{"compound": "alpha-calcium fluoride", "system": "pressure: 16 GPa", "method": "HSE06@PBE", "calculated smallest direct gap [eV]": 10.69, "measured": "CaF2 (Fm-3m) at ambient pressure: smallest direct gap = 12.1 eV (far-UV reflectance)"}
{"compound": "ZnSiN2", "space_group": "R-3m", "method": "PBE+D3", "calculated smallest direct gap [eV]": 2.857}
{"compound": "ordered Sc₀.₅Ga₀.₅N", "space_group": "P4̄m2, tetragonal", "system": "fixed InGaN₂ cell", "method": "GGA-PBEsol", "calculated smallest direct gap [eV]": 2.015}
{"compound": "rock salt strontium sulfide", "space_group": "Fm3̄m, cubic", "system": "pressure: 6 GPa", "method": "HSE06@PBE", "calculated smallest direct gap [eV]": 3.759, "measured": "SrS (NaCl type, Fm-3m) at ambient pressure: smallest direct gap = 4.83 eV (single crystal, 2 K, direct gap at X point)"}
{"compound": "AlBNAs", "space_group": "R3m, rhombohedral", "system": "pressure: 4 GPa", "method": "HSE", "calculated smallest direct gap [eV]": 1.577}
{"compound": "cubic gallium phosphide", "system": "pressure: 0.5 GPa", "method": "GLLB-SC", "calculated smallest direct gap [eV]": 3.066, "measured": "GaP (zincblende, F-43m) at ambient pressure: smallest direct gap = 2.78 eV (300 K, at zone centre)"}
{"compound": "hexagonal diamond silicon", "method": "HSE06@PBE", "calculated smallest direct gap [eV]": 1.686, "measured": "Si (crystalline silicon, Fd-3m): smallest direct gap = 3.35 eV (E0' transition)"}
{"compound": "ordered In₀.₅Ga₀.₅N", "space_group": "P4̄m2, tetragonal", "method": "B3LYP", "calculated smallest direct gap [eV]": 1.695, "measured": "In0.5Ga0.5N (alloy, wurtzite, P63mc): band gap = 1.75 eV (film, 295 K, optical absorption)"}